Calculated properties

Task: estimate the r²SCAN result for KNi3HgS2 (R-3m) (remark: the magnetic order is undecided).
Answer: maximum magnetic moment on an individual atom 0.07 Bohr magnetons, magnetization 0.00 T, absolute value of the spin polarization at E$_{F}$ 0.0 % and ferromagnetic stabilization energy relative to the lowest competing magnetic order -0.8 meV per magnetic atom

Task: estimate the HSE result for mercury tantalum sulfide (HgTaS$_{2}$) (P$\bar{6}$m2).
Answer: maximum magnetic moment on an individual atom 0.33 Bohr magnetons and magnetization 0.08 T

Task: estimate the r²SCAN result for gadolinium neptunium oxide (Gd$_{2}$NpO$_{6}$) (Immm) (remark: the magnetic order is undecided).
Answer: maximum magnetic moment on an individual atom 6.86 Bohr magnetons, magnetization 1.51 T and ferromagnetic stabilization energy relative to the lowest competing magnetic order 0.0 meV per magnetic atom

Q: What does r²SCAN give for AgCrGeS4 (P2/m)?
A: The maximum magnetic moment on an individual atom is 2.73 Bohr magnetons, the magnetization is 0.00 T and the ferromagnetic stabilization energy relative to the lowest competing magnetic order is -35 meV per magnetic atom.

Q: What does r²SCAN give for Mg$_{2}$MnNSb (P4/mmm)?
A: The maximum magnetic moment on an individual atom is 3.77 Bohr magnetons, the magnetization is 0.00 T and the ferromagnetic stabilization energy relative to the lowest competing magnetic order is -152.6 meV per magnetic atom.

Q: What does r²SCAN+rVV10 give for Ba$_{2}$Mn$_{2}$OSb$_{2}$ (P6$_{3}$/mmc)?
A: The maximum magnetic moment on an individual atom is 3.67 Bohr magnetons, the magnetization is 0.00 T and the ferromagnetic stabilization energy relative to the lowest competing magnetic order is -109 meV per magnetic atom.

Task: estimate the r²SCAN+U result for layered LiFeO2 (R-3m).
Answer: maximum magnetic moment on an individual atom 4.00 Bohr magnetons, magnetization 0.00 T and ferromagnetic stabilization energy relative to the lowest competing magnetic order -3 meV per magnetic atom
Experimentally, LiFeO2 (tetragonal, I41/amd) has an ordered moment of 4.5 μB (for Fe, 77 K).

Q: What does r²SCAN+rVV10 give for infinite-layer FeO$_{2}$Sr (P4/mmm)?
A: The maximum magnetic moment on an individual atom is 3.29 Bohr magnetons, the magnetization is 0.00 T and the ferromagnetic stabilization energy relative to the lowest competing magnetic order is -134.6 meV per magnetic atom.
As measured, FeO2Sr (P4/mmm) has an ordered moment of 3.6 μB (for Fe, 10 K, neutron powder diffraction).

Q: What does r²SCAN+U give for K2MnBr2F4 (C2/m)?
A: The maximum magnetic moment on an individual atom is 2.67 Bohr magnetons, the magnetization is 0.00 T and the ferromagnetic stabilization energy relative to the lowest competing magnetic order is -1 meV per magnetic atom.

Q: What does r²SCAN give for the Er-Yb-Mg compound ErYbMg$_{2}$ (P4/mmm) (remark: 4f moments left out)?
A: The maximum magnetic moment on an individual atom is 0.11 Bohr magnetons, the magnetization is 0.04 T, the absolute value of the spin polarization at E$_{F}$ is 30 % and the ferromagnetic stabilization energy relative to the lowest competing magnetic order is 4 meV per magnetic atom.

Q: What does r²SCAN give for Y2Rh3PdPb2 (P-4m2)?
A: The maximum magnetic moment on an individual atom is 0.44 Bohr magnetons, the magnetization is 0.08 T, the absolute value of the spin polarization at E$_{F}$ is 5 % and the ferromagnetic stabilization energy relative to the lowest competing magnetic order is 5.3 meV per magnetic atom.

Task: estimate the r²SCAN+rVV10 result for Cl$_{6}$NbO$_{2}$W (Imm2) (remark: the magnetic order is undecided).
Answer: maximum magnetic moment on an individual atom 0.37 Bohr magnetons, magnetization 0.05 T and ferromagnetic stabilization energy relative to the lowest competing magnetic order 1 meV per magnetic atom

Q: What does r²SCAN+rVV10 give for europium tin chloride (Eu$_{2}$SnCl$_{6}$) (I4/mmm) (remark: the magnetic order is undecided)?
A: The maximum magnetic moment on an individual atom is 6.88 Bohr magnetons, the magnetization is 0.67 T, the absolute value of the spin polarization at E$_{F}$ is 82 % and the ferromagnetic stabilization energy relative to the lowest competing magnetic order is 0.0 meV per magnetic atom.

Q: What does r²SCAN give for the Zr-Tc-Co-Zn compound ZrTcCoZn (F$\bar{4}$3m)?
A: The maximum magnetic moment on an individual atom is 1.14 Bohr magnetons, the magnetization is 0.32 T, the absolute value of the spin polarization at E$_{F}$ is 62 % and the ferromagnetic stabilization energy relative to the lowest competing magnetic order is 6 meV per magnetic atom.

Q: What does r²SCAN give for vanadium platinum silicide (VPtSi) (Pnma)?
A: The maximum magnetic moment on an individual atom is 1.94 Bohr magnetons, the magnetization is 0.00 T and the ferromagnetic stabilization energy relative to the lowest competing magnetic order is -196 meV per magnetic atom.

Q: What does r²SCAN give for copper nickel sulfide (Cu$_{3}$NiS$_{8}$) (R$\bar{3}$)?
A: The maximum magnetic moment on an individual atom is 1.17 Bohr magnetons, the magnetization is 0.07 T, the absolute value of the spin polarization at E$_{F}$ is 22 % and the ferromagnetic stabilization energy relative to the lowest competing magnetic order is 34 meV per magnetic atom.

Task: estimate the r²SCAN result for thulium copper oxide (Tm$_{2}$CuO$_{4}$) (I4/mmm) (remark: 4f moments left out).
Answer: maximum magnetic moment on an individual atom 0.48 Bohr magnetons, magnetization 0.00 T and ferromagnetic stabilization energy relative to the lowest competing magnetic order -47 meV per magnetic atom

Q: What does r²SCAN give for iron palladium hydride (FePd$_{2}$H$_{2}$) (I4/mmm)?
A: The maximum magnetic moment on an individual atom is 3.42 Bohr magnetons, the magnetization is 0.00 T, the absolute value of the spin polarization at E$_{F}$ is 0.0 % and the ferromagnetic stabilization energy relative to the lowest competing magnetic order is -26 meV per magnetic atom.

Task: estimate the r²SCAN result for EuGeLi$_{2}$S$_{4}$ (I$\bar{4}$2m) (remark: the magnetic order is undecided).
Answer: maximum magnetic moment on an individual atom 6.87 Bohr magnetons, magnetization 0.00 T and ferromagnetic stabilization energy relative to the lowest competing magnetic order 0.0 meV per magnetic atom

Q: What does r²SCAN+rVV10 give for H$_{2}$O$_{3}$V (Ima2)?
A: The maximum magnetic moment on an individual atom is 0.69 Bohr magnetons, the magnetization is 0.00 T and the ferromagnetic stabilization energy relative to the lowest competing magnetic order is -10 meV per magnetic atom.

Q: What does r²SCAN give for Sr2Hg (Pnma) (remark: the magnetic order is undecided)?
A: The maximum magnetic moment on an individual atom is 0.06 Bohr magnetons, the magnetization is 0.03 T, the absolute value of the spin polarization at E$_{F}$ is 13 % and the ferromagnetic stabilization energy relative to the lowest competing magnetic order is 3 meV per magnetic atom.

Q: What does r²SCAN give for the Fe-Ir compound FeIr$_{5}$ (P4/mmm)?
A: The maximum magnetic moment on an individual atom is 3.02 Bohr magnetons, the magnetization is 0.00 T, the absolute value of the spin polarization at E$_{F}$ is 0.0 % and the ferromagnetic stabilization energy relative to the lowest competing magnetic order is -115 meV per magnetic atom.

Task: estimate the r²SCAN result for lithium iron oxide (Li$_{4}$FeO$_{5}$) (I4/m).
Answer: maximum magnetic moment on an individual atom 2.61 Bohr magnetons and magnetization 0.29 T

Task: estimate the r²SCAN result for MoMnRh2 (I4/mmm).
Answer: maximum magnetic moment on an individual atom 3.61 Bohr magnetons, magnetization 0.00 T, absolute value of the spin polarization at E$_{F}$ 0.0 % and ferromagnetic stabilization energy relative to the lowest competing magnetic order -42 meV per magnetic atom

Q: What does r²SCAN+rVV10 give for ClCrS (F$\bar{4}$3m)?
A: The maximum magnetic moment on an individual atom is 2.79 Bohr magnetons, the magnetization is 0.00 T and the ferromagnetic stabilization energy relative to the lowest competing magnetic order is -4 meV per magnetic atom.

Q: What does r²SCAN give for Y2Mg4Cd2Te (I4/mmm) (remark: the magnetic order is undecided)?
A: The maximum magnetic moment on an individual atom is 0.36 Bohr magnetons, the magnetization is 0.07 T, the absolute value of the spin polarization at E$_{F}$ is 17 % and the ferromagnetic stabilization energy relative to the lowest competing magnetic order is 1 meV per magnetic atom.

Task: estimate the r²SCAN+rVV10 result for Na$_{2}$OTe$_{2}$Ti$_{2}$ (I4/mmm).
Answer: maximum magnetic moment on an individual atom 0.94 Bohr magnetons, magnetization 0.00 T, absolute value of the spin polarization at E$_{F}$ 0.0 % and ferromagnetic stabilization energy relative to the lowest competing magnetic order -108 meV per magnetic atom

Task: estimate the r²SCAN result for the Y-Al compound YAl (Cmcm).
Answer: maximum magnetic moment on an individual atom 0.15 Bohr magnetons, magnetization 0.09 T, absolute value of the spin polarization at E$_{F}$ 21 % and ferromagnetic stabilization energy relative to the lowest competing magnetic order 26 meV per magnetic atom

Task: estimate the HSE result for chromium sulfide (CrS) (Pbcm).
Answer: maximum magnetic moment on an individual atom 3.40 Bohr magnetons, magnetization 0.00 T and ferromagnetic stabilization energy relative to the lowest competing magnetic order -31 meV per magnetic atom
When CrS (monoclinic, C2/c) is measured, the ordered moment is 3.4 μB (for Cr, neutron diffraction).

Task: estimate the r²SCAN result for Au4CeSi12 (Im-3, no. 204).
Answer: maximum magnetic moment on an individual atom 1.00 Bohr magnetons and absolute value of the spin polarization at E$_{F}$ 0.0 %

Q: What does r²SCAN give for molybdenum manganese gallium carbide (MoMnGaC) (P6$_{3}$mc)?
A: The maximum magnetic moment on an individual atom is 2.31 Bohr magnetons, the magnetization is 0.49 T, the absolute value of the spin polarization at E$_{F}$ is 57 % and the ferromagnetic stabilization energy relative to the lowest competing magnetic order is 6 meV per magnetic atom.

Q: What does r²SCAN give for the Rh-Fe-Al compound Rh$_{2}$FeAl (Fm$\bar{3}$m)?
A: The maximum magnetic moment on an individual atom is 3.44 Bohr magnetons, the magnetization is 0.99 T, the absolute value of the spin polarization at E$_{F}$ is 77 % and the ferromagnetic stabilization energy relative to the lowest competing magnetic order is 39.2 meV per magnetic atom.